{"formula": "Sb2SeTe2", "sg": "R3m", "expt.": "Sb2SeTe2 (rhombohedral tetradymite-type, R-3m): highest zone-centre phonon 168 cm⁻¹ (300 K, polarised micro-Raman)", "xc": "LDA", "remark": "without LO-TO splitting", "top zone-centre optical mode [cm⁻¹]": 180}